First-principles data

1. HfSiO4 in F-43m: DFT (PBE) lattice constant a 8.293 Å
2. TaRuCo2 in P4/mmm: DFT (r2SCAN) lattice constant a 3.709 Å, lattice constant c 3.696 Å
3. Na$_4$OBr$_2$ in #139: DFT (LDA) lattice constant a 4.399 Å, lattice constant c 14.51 Å [experiment: a = 4.521, c = 14.908 Å (X-ray diffraction)]
4. YAuZn$_4$ in #191: DFT (PBE) lattice constant a 4.420 Å, lattice constant c 6.314 Å
5. Cs3K2Cl5 in P4/mmm: DFT (PBE) lattice constant a 4.052 Å, lattice constant c 20.39 Å, density 3.245 g/cm³, mean distance to the nearest neighbour 3.485 Å, shortest distance between two atoms 3.425 Å
6. α-Co: DFT (PBE) lattice constant a 2.493 Å, lattice constant c 4.023 Å, density 9.041 g/cm³, mean distance to the nearest neighbour 2.473 Å, shortest distance between two atoms 2.473 Å [experiment: a = 2.502, c = 4.059 Å (α, hcp), density 8.9 g/cm³ (hexagonal, 298 K)]
7. Zn$_2$HfO$_4$ in #141, P$_{O}$, 1 in 16: DFT (PBEsol) lattice constant a 6.182 Å, mean distance from the doped site to its 4 nearest neighbours 2.458 Å, change in volume per atom 3.266 %
8. PbSn$_4$SeTe$_4$ in #139: DFT (PBEsol) lattice constant a 4.419 Å, lattice constant c 31.28 Å
9. BiSbSe$_2$Te, P$_{Se}$ (next to 1 Bi and 2 Sb) in a sheet, 1 in 8: DFT (PBEsol) lattice constant a 4.083 Å, lattice constant b 7.091 Å, height between the outermost atoms 7.314 Å, mean distance from the doped site to its 3 nearest neighbours 2.668 Å, change in area per atom -1.885 %
10. CdV2O6 in C2/m: DFT (r2SCAN) lattice constant a 9.883 Å, lattice constant b 3.601 Å, lattice constant c 7.082 Å, density 4.200 g/cm³, mean distance to the nearest neighbour 1.771 Å, β of the conventional cell 103.2 ° [experiment: a = 9.359, b = 3.568, c = 6.98 Å (crystal structure determination, on the paper's own axes), density 4280 kg/m³]
11. Hf$_2$SSe$_3$ in #156, As$_{S}$, 1 in 4: r²SCAN+D3(BJ) lattice constant a 3.720 Å, lattice constant c 12.12 Å, mean distance from the doped site to its 3 nearest neighbours 2.639 Å, change in volume per atom -0.662 %
12. TaSTe in #119: DFT (PBEsol) lattice constant a 7.383 Å, lattice constant c 10.44 Å